Calculated properties

formula  symmetry  system  functional  remark  result  experiment
monoclinic ordered Sn₀.₅Ge₀.₅O₂  P2₁/c  -  revPBE  doubtful: it includes the strain energy of another functional's geometry  ΔH_f -1.4 eV per atom  -
Li6MgF8  Fm-3m  +2% biaxial strain in the (110) plane  GLLB-SC  -  computed minimum direct energy gap 14.10 eV  -
trigonal TaZrN₂  P3̄m1  -  LDA (VWN)  -  computed bandgap 0.0 eV  -
In2GaAlN4  Pm  +1% uniaxial strain along [001]  DFT (PBEsol)  -  computed minimum direct energy gap 0.612 eV  -
SbI3Cl8  P-1  +0.5% uniaxial strain along [100]  PBE+D3(BJ)  -  unit-cell edge length a 7.142 Å; unit-cell parameter b 7.116 Å; unit-cell parameter c 7.696 Å; density 3.397 g/cm^3; average distance from each atom to its closest neighbor 2.448 Å; smallest first-neighbour distance of iodine 2.386 Å  SbI3Cl8 (P-1): a = 7.09 Å (single crystal, single-crystal X-ray diffraction, on the paper's own axes)
orthorhombic ordered CuMnP₀.₂₅As₀.₇₅  Amm2  -2% biaxial strain in the (001) plane  MACE-MPA-0 (machine-learned potential)  not the ground state  strain energy per atom 2.980 meV/atom; mean in-plane stress (negative in compression) -1.819 GPa  -
sulvanite-type Cu3NbS4  P-43m  -  DFT (PBE)  -  cell volume per atom 21 A^3/atom  volume = 20.80 Å³/atom (294 K, diffraction)
trigonal AlCoNi₂  P3m1  at 2.5 GPa  DFT (LDA)  -  net spin moment 0.4 Bohr magnetons per atom  -
trigonal ZnCdMgS₃  P3m1  -  MACE-MPA-0+D3(BJ) (machine-learned potential)  -  G_VRH 18.76 GPa; E_VRH 51.23 GPa; elastic tensor component C11 94.44 GPa; elastic tensor component C12 48.83 GPa; elastic tensor component C13 43.63 GPa; elastic tensor component C33 109.7 GPa  -
trigonal ordered Ge₀.₂₅Si₀.₇₅  P3m1  -1.5% biaxial strain in the (0001) plane  GFN1-xTB (tight binding)  doubtful  CBM effective mass 0.43 m₀  -
hexagonal Rh₆B₂Sn₅  P6̄2m  -0.8% uniaxial strain along [11-20]  DFT (PBEsol)  -  strain averaged over the two transverse directions 0.228 %  -
rhombohedral Ni₃SO₆  R3  -  DFT (LDA)  not the ground state  largest local magnetic moment (spin contribution) 1.545 μB  -